* RhNi4Al5 (P4/mmm): PET-OMat-S (machine-learned potential) (remark: without LO-TO splitting) highest Γ-point phonon frequency 369 1/cm
* TiVMoPt (F-43m): HSE06 (remark: doubtful: it includes the strain energy of another functional's geometry) E_form -0.49 eV/atom
* Mg4S2SeTe (Pm): r2SCAN E_form -1.44 eV/atom
* TlGa2AlAs4 (I-42m): BEEF-vdW bulk elastic modulus 53 GPa
* Pb2GeSn (P3m1), -2.4% biaxial strain in the (0001) plane, other dimensions held: r2SCAN average DOS within approximately ±0.2 eV of the Fermi level 0.138 states/eV per atom, strain-induced change in total energy 11.91 meV/atom, mean in-plane normal stress in the tension-positive convention -2.432 GPa
* 1T-TiS2 (P-3m1), +2.25% shear strain between [11-20] and [1-100]: SCAN+rVV10 (remark: doubtful: the gap is so narrow that the bands may be crossed or inverted) calculated minimum vertical band gap 0.521 eV
* B1 AlN, -1.2% biaxial strain in the (001) plane: mBEEF strain-induced change in total energy 4.274 meV/atom, mean in-plane normal stress in the tension-positive convention -6.655 GPa
* Ni3Au2Bi (P-6m2): PBEsol E_form 0.10 eV/atom
* Mg2AsPS6 (R3): rVV10 volume per atom 21.6 A^3/atom
* InGaN2 (P-4m2), at 5 GPa: GFN1-xTB (tight binding) volume per atom 14.1 A^3/atom
* HgCdTe2 (P3m1): optB86b-vdW calculated band-gap energy 0.00 eV
* VInO2 (R-3m): r2SCAN (remark: doubtful: the cells may be in different spin or electronic states, so their differences needn't come from the stated change) average DOS within approximately ±0.2 eV of the Fermi level 0.523 states/eV per atom, mean Fermi velocity ⟨v_F⟩ 1.926 10⁵ m/s
* In5PAsSb3 (Imm2), at 1 GPa: HSE06 calculated minimum vertical band gap 0.391 eV
* Ag2ScGaSSe3 (P1): HSE06 E_form -0.89 eV/atom
* VMo (Cmmm), on the lattice of VAl: N12-SX average DOS within approximately ±0.2 eV of the Fermi level 0.711 states/eV per atom, mean Fermi velocity ⟨v_F⟩ 6.306 10⁵ m/s
* GaAl3N4 (P-4m2), -1.2% biaxial strain in the (001) plane: sX-LDA calculated band-gap energy 4.13 eV; vs measured: Al0.75Ga0.25N (alloy, wurtzite, P63mc): band gap 5.25 eV (film, 300 K, deep-UV photoluminescence)
* MgPb2ZnSe4 (P-42m): HSEsol calculated band-gap energy 0.91 eV
* Nb3Mo3AgAl (R3): r2SCAN+SOC average DOS within approximately ±0.2 eV of the Fermi level 0.999 states/eV per atom
* Zr6InGa2N3 (C2/m), on the lattice of Zr6AlGa2N3: r2SCAN+rVV10 average DOS within approximately ±0.4 eV of the Fermi level 0.366 states/eV per atom
* Nb3IrNi2 (P4/mmm): PBEsol average DOS within approximately ±0.2 eV of the Fermi level 0.920 states/eV per atom
* KSnS3 (P-1), -1.5% biaxial strain in the (001) plane: r2SCAN unit-cell parameter a 6.540 Å, cell parameter along the b axis 6.598 Å, lattice constant c 7.782 Å, ρ 3.063 g cm⁻³, average nearest-neighbor distance 2.521 Å, shortest S nearest-neighbour distance 2.094 Å
* MnFeZnAl3 (I4/mmm): PBEsol E_form -0.18 eV/atom
* CsKNaSb (P-3m1): LDA volume per atom 37.8 A^3/atom
* TiTa3Si2 (Fmm2): PBEsol Θ_D (elastic) 439.9 K
* CdZn4SeTe4 (R3m), +2.4% biaxial strain in the (10-10) plane: PBEsol volume per atom 28.7 A^3/atom
* CoSi (C2/m): PBEsol average DOS within approximately ±0.2 eV of the Fermi level 0.398 states/eV per atom, mean Fermi velocity ⟨v_F⟩ 2.287 10⁵ m/s, shear modulus (VRH average) 112.1 GPa, polycrystalline Young's modulus (Hill) 289.6 GPa, energy per atom referenced to the P213 structure 94.51 meV/atom, Voigt-Reuss-Hill Poisson ratio ν_VRH 0.292
* Hf2ZrVN4 (Pmmm), on the lattice of Hf2ZrTiN4: r2SCAN net spin moment 0.27 μB/atom
* Ca2LaTaO6 (R-3): SevenNet-l3i5+D3(BJ) (machine-learned potential) (remark: without LO-TO splitting) highest Γ-point phonon frequency 743 1/cm
* Y3SbTe2 (P-3m1): PBEsol average DOS within approximately ±0.2 eV of the Fermi level 0.481 states/eV per atom, shear modulus (VRH average) 31.70 GPa, polycrystalline Young's modulus (Hill) 82.15 GPa, elastic stiffness constant C11 109.2 GPa, elastic stiffness constant C12 36.28 GPa, elastic stiffness constant C13 56.07 GPa
* Tl2ZnF4 (I4/mmm): rev-vdW-DF2 volume per atom 17.0 A^3/atom
* Ba2O (P4/nmm): HSE06 volume per atom 41.8 A^3/atom
* NaMgAsO4 (I-4): r2SCAN volume per atom 15.1 A^3/atom